Q: What does DFT (r2SCAN) give for AgAuCaGe<sub>2</sub> in I-4m2?
A: The formation energy from the elements is -0.4 eV per atom.

Q: What does PET-OMat-S (machine-learned potential) give for Al<sub>6</sub>GaBN<sub>8</sub> in P-4m2?
A: The G<sub>VRH</sub> is 132.3 GPa, the modulus of elasticity (Hill average) is 325.2 GPa, the second-order elastic constant C<sub>11</sub> is 414.3 GPa, the second-order elastic constant C<sub>12</sub> is 43.03 GPa, the second-order elastic constant C<sub>13</sub> is 143.9 GPa and the second-order elastic constant C<sub>33</sub> is 307.6 GPa.

Q: What does DFT (r2SCAN) give for GaIn<sub>3</sub>As<sub>2</sub>Sb<sub>2</sub> in Cm?
A: The formation energy from the elements is -0.3 eV per atom.

Task: estimate the DFT (r2SCAN) result for VAlO<sub>4</sub> in Cmcm (remark: without LO-TO splitting).
Answer: highest phonon wavenumber at q = 0 (without LO–TO splitting) 990 1/cm

Q: What does DFT (r2SCAN) give for Al<sub>2</sub>MgSiO<sub>6</sub> in R-3?
A: The computed minimum vertical band gap is 6.834 eV.

In the lab, unstrained AlCuS2 (I-42d) shows a volume of 18.38 Å³/atom (diffraction).
Q: What does PET-OMAD-S (machine-learned potential) give for chalcopyrite AlCuS<sub>2</sub> in I-42d ((110) biaxial strain, ε = -1.5%)?
A: The atomic volume is 18 Å³/atom.

Experimentally, NaKC2N2 (phase not stated) has a refractive index of 1.465 (at 589 nm).
Q: What does DFT (r2SCAN) give for NaKC<sub>2</sub>N<sub>2</sub> in C2/c?
A: The relative permittivity ε<sub>r</sub> (electronic contribution, averaged over directions) is 2.104 and the orientationally averaged refractive index in the long-wavelength limit is 1.450.

Task: estimate the hybrid DFT (HSE06) result for InSc<sub>2</sub>YN<sub>4</sub> in Cmmm.
Answer: electron band mass 0.34 m_e

Task: estimate the BEEF-vdW result for SnCu<sub>2</sub>Na<sub>2</sub>Te<sub>4</sub> in C2/m.
Answer: atomic volume 28 Å³/atom

Task: estimate the MVS result for HfZrGeS<sub>6</sub> in P3m1.
Answer: directional harmonic mean hole mass ⟨1/m<sub>h</sub>*⟩⁻¹ 0.777 m_e

Task: estimate the DFT (r2SCAN) result for ordered GaP<sub>0.2</sub>As<sub>0.8</sub> in I-4 (remark: without LO-TO splitting).
Answer: highest phonon wavenumber at q = 0 (without LO–TO splitting) 353 1/cm

Task: estimate the HISS+SOC result for Mg2Hg2ZnS5 in R3m.
Answer: atomic volume 23 Å³/atom

Q: What does hybrid DFT (HSE06) give for Rb<sub>2</sub>Cs<sub>2</sub>I<sub>3</sub>Br in Cm (remark: doubtful: it includes the strain energy of another functional's geometry)?
A: The ΔE<sub>mix</sub> vs. P-6m2 CsRbBr<sub>2</sub> and P-6m2 CsRbI<sub>2</sub> is 5.607 meV/atom.

Q: What does PET-OMat-S (machine-learned potential) give for TaTi<sub>5</sub>Sb<sub>2</sub> in P-4m2?
A: The compression modulus is 116 GPa.

Q: What does PBEsol+DMFT give for FeCrW<sub>2</sub> in Fm-3m?
A: The largest lasting magnetic moment of any d shell in the paramagnetic regime is 1.489 Bohr magnetons and the instantaneous d-shell moment (maximum over sites) is 2.128 Bohr magnetons.

Experiment gives Rh (Fm-3m) a product of resistivity and mean free path of 4.5 10⁻¹⁶ Ω m² (film, by Fuchs' model, Fuchs-Sondheimer fit of resistivity against thickness). Experiment gives Rh (Fm-3m) at ambient pressure a plasma energy of 5.19 eV (from infrared Drude fit, optical).
Q: What does r2SCAN+rVV10 give for hcp Rh in P6<sub>3</sub>/mmc (under an applied pressure of 8 GPa)?
A: The density of states N(E) averaged over approximately E<sub>F</sub> ± 0.2 eV is 1.534 states/eV per atom, the direction-averaged Drude plasma frequency is 8.765 eV, the unscreened plasma energy in the basal plane is 8.224 eV, the ω<sub>p</sub> ∥ c is 9.758 eV, the directionally averaged resistivity–mean free path product is 3.614 10⁻¹⁶ Ω m² and the basal-plane ρλ is 4.433 10⁻¹⁶ Ω m².

When SnS2 (P-3m1) is measured, the bulk modulus is 27.9 GPa.
Q: What does DFT (r2SCAN) give for SnS<sub>2</sub> in Fd-3m?
A: The compression modulus is 45 GPa.

Q: What does DFT-PBEsol give for Ta6VCr2Co3 in Immm?
A: The formation energy from the elements is -0.1 eV per atom.

Q: What does DFT-PBEsol give for Ti2RhPtGa2 in P-6m2 (+2.4% biaxial strain in the (0001) plane, other dimensions held)?
A: The lowest zone-centre optic mode frequency (negative when imaginary) is 49.31 1/cm.

Q: What does PET-OMat-S (machine-learned potential) give for ordered Mg<sub>1.5</sub>Zn<sub>0.5</sub>Si in Pn-3m?
A: The isotropic aggregate V<sub>S</sub> is 3.805 km/s and the Debye temperature (elastic) is 459.2 K.

Task: estimate the DFT-PBEsol result for Co<sub>2</sub>Mn in Fd-3m.
Answer: second-order elastic constant C<sub>44</sub> 96.09 GPa, largest local spin magnetic moment μ<sub>spin</sub> 3.397 Bohr magnetons, Hill-averaged Poisson ratio 0.329, polycrystalline longitudinal sound velocity 5.824 km/s, isotropic aggregate V<sub>S</sub> 2.940 km/s and Debye temperature (elastic) 433.2 K

Q: What does DFT-PBEsol give for Sn<sub>2</sub>GePb<sub>5</sub> in Pm (+4.5% biaxial strain in (001), no Poisson relaxation)?
A: The density of states N(E) averaged over approximately E<sub>F</sub> ± 0.2 eV is 0.285 states/eV per atom, the energy difference ΔE with respect to the unstrained lattice is 33.40 meV/atom and the half-trace of the in-plane stress tensor (compression negative) is 2.860 GPa.

Task: estimate the DFT (LDA) result for 1T-PtTe<sub>2</sub> (-1% strain applied along the [11-20] axis) (remark: without LO-TO splitting).
Answer: highest phonon wavenumber at q = 0 (without LO–TO splitting) 174 1/cm

Q: What does hybrid DFT (HSE06) give for Zr4Ta4Ag3Au in I4mm?
A: The density of states N(E) averaged over approximately E<sub>F</sub> ± 0.4 eV is 0.695 states/eV per atom and the ΔE<sub>mix</sub> vs. P4/nmm ZrTaAg and P4/nmm ZrTaAu is -3.400 meV/atom.

Q: What does DFT-PBEsol give for TaLaCa<sub>2</sub>O<sub>6</sub> in R-3?
A: The second-order elastic constant C<sub>13</sub> is 74.49 GPa, the second-order elastic constant C<sub>33</sub> is 193.1 GPa, the second-order elastic constant C<sub>44</sub> is 58.68 GPa, the Hill-averaged Poisson ratio is 0.295, the polycrystalline longitudinal sound velocity is 6.120 km/s and the isotropic aggregate V<sub>S</sub> is 3.301 km/s.

Q: What does r2SCAN+D3(BJ) give for H<sub>2</sub>SeCl in P1 (under an applied pressure of 4 GPa) (remark: without LO-TO splitting)?
A: The highest phonon wavenumber at q = 0 (without LO–TO splitting) is 2353 1/cm.

Q: What does DFT-PBEsol give for SnGeSi in P3m1 (+2% biaxial strain in (0001), no Poisson relaxation)?
A: The lowest zone-centre optic mode frequency (negative when imaginary) is 44.58 1/cm.

In experiments on GaInCu2Te4 (alloy, I-42d), the band gap is 1.27 eV (film, optical absorption).
Q: What does r2SCAN+D3(BJ)-ATM give for GaInCu<sub>2</sub>Te<sub>4</sub> in I-42m?
A: The computed E<sub>gap</sub> is 0.3 eV.

Q: What does hybrid DFT (HSE06) give for Sc2PC in R-3m?
A: The computed E<sub>gap</sub> is 0.0 eV.

Q: What does BLYP give for AgLaF<sub>4</sub> in P4/mmm?
A: The atomic volume is 17 Å³/atom.

Q: What does DFT-PBEsol give for CuAuAgSbS<sub>4</sub> in P222 (remark: without LO-TO splitting)?
A: The highest phonon wavenumber at q = 0 (without LO–TO splitting) is 355 1/cm.

Q: What does PET-OMat-S (machine-learned potential) give for InGeTe<sub>2</sub> in R-3m (+1% strain applied along the [1-100] axis)?
A: The lowest zone-centre optic mode frequency (negative when imaginary) is 43.67 1/cm.